magnesium orthostannate (Cmc2₁, orthorhombic); PBEsol; formation energy -2.26 eV per atom
ScNi₅ (F4̄3m, cubic); TPSS (remark: doubtful: it includes the strain energy of another functional's geometry); formation energy -0.24 eV per atom
La₄Ga₄SeS (C2/m, monoclinic); PBEsol (remark: without LO-TO splitting); highest zone-center phonon 247 cm⁻¹
Mn₂FeGa (P4/mmm, tetragonal); PBEsol+SOC; magnetic moment 1.40 μB per atom; vs experimental value: Mn2FeGa (tetragonal Heusler (D0_22-type), I4/mmm): saturation moment per atom 0.1775 μB (5 K, magnetometry)
CuCd₂InSe₄ (Cm, monoclinic); r²SCAN; lowest optical phonon at the zone centre (negative if imaginary) 36.69 cm⁻¹
Cu3Au-type TiPt₃, +2% axial strain along [111] at fixed cross-section; PBEsol+DMFT; largest lasting moment of a d shell in the paramagnet 0.107 μB; largest instantaneous moment of a d shell 1.553 μB; mass enhancement of the quasiparticles 1.081
Sc₆Bi₂PS₃ (C2/m, monoclinic); LDA; computed band gap 0.00 eV
Mg2LaAg (F-43m); PBEsol; bulk modulus 51 GPa
AlScIn₂N₄ (Cmmm, orthorhombic); HSE06; formation energy -0.57 eV per atom
Y₄Hf₃ZrSb₄ (C2/m, monoclinic); HSE06; formation energy -0.88 eV per atom
Cu3Au-type VIr₃; PBEsol; formation energy -0.49 eV per atom
Ca₂LaSe₃ (Immm, orthorhombic); PET-OMAD-S (machine-learned potential); lowest optical phonon at the zone centre (negative if imaginary) 74.48 cm⁻¹
SrHOI (P6₃mc, hexagonal); LDA; elastic constant C13 20.06 GPa; elastic constant C33 75.61 GPa; elastic constant C44 9.15 GPa; Poisson's ratio (Hill average) 0.333; longitudinal speed of sound in a polycrystal 3.608 km/s; transverse speed of sound in a polycrystal 1.805 km/s
MoSbBi (I4/mmm, tetragonal), P = 1 GPa; rVV10; lattice constant a 3.280 Å; lattice constant c 28.92 Å; density 9.110 g/cm³; mean distance to the nearest neighbour 2.919 Å; shortest distance from Bi to its first shell of neighbours 3.108 Å; longest distance from Bi to its first shell of neighbours 3.280 Å
NiAu2Zn3 (P4/mmm); SevenNet-0 (machine-learned potential) (remark: doubtful: it relaxed to a cell whose proportions differ from the given one's by over 8%); formation energy -0.24 eV per atom
TlTaF₆ (R3̄, rhombohedral); PBEsol; shear modulus (Hill average) 4.01 GPa; Young's modulus (Hill average) 10.93 GPa; elastic constant C11 18.94 GPa; elastic constant C12 8.01 GPa; elastic constant C13 12.52 GPa